Simulation summary

Calculations on monoclinic YPS (P2<sub>1</sub>/m) with r2SCAN yield a density ρ of 4.20 g cm⁻³ and a crystal binding energy relative to isolated atoms of 5.29 eV atom⁻¹.
With PBE, we obtain for PbF4 (I41/a) a volume per atom of 19 Å3/atom. Measurements on PbF4 (I4/mmm) find a volume of 14.48 Å³/atom (diffraction).
With r2SCAN, we obtain for triclinic (S<sub>4</sub>)(PF<sub>6</sub>)<sub>2</sub> (P-1) a volume per atom of 16 Å3/atom.
With r²SCAN+rVV10, we obtain for orthorhombic KTaS<sub>3</sub> (Pna2<sub>1</sub>) a volume per atom of 25 Å3/atom.